{"formula": "tetragonal NbO(PO4)", "xc": "r²SCAN", "mean atomic volume [Å^3/atom]": 12.1, "experiment": "volume = 11.97 Å³/atom (298 K, diffraction)"}
{"formula": "TmMnB4", "sg": "#55", "xc": "r²SCAN", "remark": "4f moments left out", "net magnetic moment μ [μ_B/atom]": 0.00}
{"formula": "TaWTe5", "sg": "P21/m", "case": "no spin", "xc": "r2SCAN+rVV10", "theoretical density [g/cm³]": 8.69, "cohesive energy (E_coh) [eV atom⁻¹]": 4.37, "total density of states (TDOS) at EF [per eV per atom]": 0.243}
{"formula": "WC-type CrC", "xc": "r²SCAN", "net magnetic moment μ [μ_B/atom]": 0.00}
{"formula": "LiBaSr2Sc2GaAs2O5", "sg": "I-4m2", "xc": "r²SCAN", "shear modulus [GPa]": 57, "Young modulus [GPa]": 140}
{"formula": "PbTiO3", "sg": "#13", "xc": "r²SCAN", "shear modulus [GPa]": 25, "Young modulus [GPa]": 65, "experiment": "PbTiO3 (P4mm): Young's modulus = 81 GPa (298 K)"}
{"formula": "BaLaV2O6", "sg": "#123", "xc": "r²SCAN", "formation energy [eV atom⁻¹]": -3.15}
{"formula": "Ni2SiO4 olivine", "xc": "r2SCAN+U", "spin-spiral energy gain over the lowest collinear state [meV per magnetic atom]": 0.0, "canting angle from collinear alignment of the spin spiral's closest spins that rotate relative to each other [°]": 0.00, "spin rotation per unit length along the spiral propagation direction [° per nm]": 0}
{"formula": "Sr2HgTl", "sg": "#225", "xc": "r2SCAN+rVV10", "mean atomic volume [Å^3/atom]": 31.6}
{"formula": "ZnAl2SnO6", "sg": "#4", "xc": "r2SCAN+rVV10", "net magnetic moment μ [μ_B/atom]": 0.00}
{"formula": "KNaTc2O6", "sg": "P4/mmm", "case": "(201) surface", "xc": "r²SCAN", "surface energy per unit area [J m-2]": 0.94}
{"formula": "RuNbO5", "sg": "#2", "xc": "r2SCAN+rVV10", "theoretical density [g/cm³]": 5.83, "formation energy with respect to competing phases [meV atom⁻¹]": 32, "cohesive energy (E_coh) [eV atom⁻¹]": 5.93}
{"formula": "Ag2GeO3", "sg": "#62", "case": "non-spin-polarized", "xc": "r2SCAN+rVV10", "formation energy [eV atom⁻¹]": -0.97}
{"formula": "Fe2SBr2", "sg": "Cm", "xc": "r2SCAN+rVV10", "mean atomic volume [Å^3/atom]": 20.6}
{"formula": "Ca3FeRhO6", "sg": "#167", "xc": "r2SCAN+U", "incompressibility [GPa]": 136}
{"formula": "Ir2ReO6", "sg": "#136", "xc": "GGA-PBEsol", "mean atomic volume [Å^3/atom]": 10.6}